As measured, unstrained Ir2La (Fd-3m) has a volume of 18.92 Å³/atom (diffraction).
Q: What does PBEsol give for Ir2La [Fd-3m] (+1.2% strain applied along the [110] axis)?
A: The volume is 19 Å³/atom.